{"formula": "Sr2ZrSnO6", "sg": "#87", "xc": "PBE0@PBE", "calculated band gap [eV]": 6.79}
{"formula": "MgAgB2", "sg": "#187", "case": "pressure: 6 GPa", "xc": "DFT-LDA", "calculated band gap [eV]": 0.00}
{"formula": "SnO2", "sg": "P3221", "xc": "PBE0", "calculated band gap [eV]": 4.07, "experimental value": "SnO2 (P42/mnm): optical gap 3.63 eV (powder, diffuse reflectance)"}
{"formula": "CuPt-ordered GaAlAs2", "sg": "#160", "xc": "GW (G₀W₀@PBEsol)", "calculated band gap [eV]": 1.84}
{"formula": "AgAuY2O4", "sg": "#187", "xc": "DFT (PBEsol)", "calculated band gap [eV]": 2.41}
{"formula": "Nb2S3Te", "case": "two-dimensional (2D) nanosheet", "xc": "HSE06 hybrid DFT", "calculated band gap [eV]": 0.00}
{"formula": "SnPtS4", "sg": "#10", "case": "(001)-plane biaxial strain: -1%", "xc": "HSE06@PBE", "calculated band gap [eV]": 1.25}
{"formula": "Ge3Si3N8", "sg": "#5", "case": "+1.6% uniaxial strain parallel to [001]", "xc": "DFT (PBEsol)", "calculated band gap [eV]": 2.91}
{"formula": "TaWS4", "sg": "P-6m2", "xc": "rSCAN", "calculated band gap [eV]": 0.00}
{"formula": "SbNbC2", "case": "two-dimensional (2D) nanosheet, uniaxial ΔL/L0 = +2.4% along the in-plane direction orthogonal to a shortest lattice vector", "xc": "GLLB-SC", "calculated band gap [eV]": 1.38}
{"formula": "WVO4", "sg": "Cmmm", "case": "+1% biaxial strain in the (001) plane", "xc": "DFT-LDA", "calculated band gap [eV]": 0.00}
{"formula": "InScO3", "sg": "P3m1", "xc": "DFT-LDA", "calculated band gap [eV]": 2.13}
{"formula": "Cd2SeTe", "sg": "#160", "case": "(0001)-plane biaxial strain: +1%", "xc": "HSE06@PBE", "calculated band gap [eV]": 0.79}
{"formula": "SnGeTe2", "sg": "#8", "case": "(100)-plane biaxial strain: -0.5%", "xc": "r2SCAN meta-GGA", "remark": "doubtful: the gap is so narrow that the bands may be crossed or inverted", "calculated band gap [eV]": 0.10}
{"formula": "SnPbSTe", "sg": "Pmn21", "case": "-3% biaxial strain in the (010) plane, other dimensions held", "xc": "r2SCAN+rVV10", "calculated band gap [eV]": 0.00}
{"formula": "VMoGe4", "sg": "P21/m", "xc": "DFT (PBE)", "calculated band gap [eV]": 0.00}
{"formula": "SiC", "sg": "#187", "case": "(0001)-plane biaxial strain: +2.4%", "xc": "HSE06@PBE", "calculated band gap [eV]": 2.11, "experimental value": "unstrained SiC (6H, P63mc): band gap 3.0 eV (UV-Vis-NIR transmission)"}
{"formula": "perovskite CsCdF3", "case": "+2.4% uniaxial strain parallel to [001]", "xc": "DFT (PBE)", "calculated band gap [eV]": 3.16}
{"formula": "alpha-NaCoO2", "xc": "DFT (PBEsol)", "calculated band gap [eV]": 0.77}
{"formula": "MgZnO2", "sg": "#6", "xc": "DFT (PBEsol)", "calculated band gap [eV]": 1.70, "experimental value": "MgZnO2 (alloy, P63mc): band gap 4.5 eV (film)"}
{"formula": "Ag4SeTe", "sg": "#7", "case": "pressure: 1.5 GPa", "xc": "DFT (PBEsol)", "remark": "doubtful: the gap is so narrow that the bands may be crossed or inverted", "calculated band gap [eV]": 0.08}
{"formula": "MgGeN2", "sg": "#156", "case": "pressure: 2 GPa", "xc": "GW (G₀W₀@PBE)", "calculated band gap [eV]": 1.42, "experimental value": "MgGeN2 (Pna21): band gap 4.28 eV (film, optical transmittance)"}
{"formula": "Ca6N2PSb", "sg": "#123", "xc": "WC", "calculated band gap [eV]": 0.51}
{"formula": "MgS", "sg": "P63mc", "xc": "PBE0@PBE", "calculated band gap [eV]": 5.20}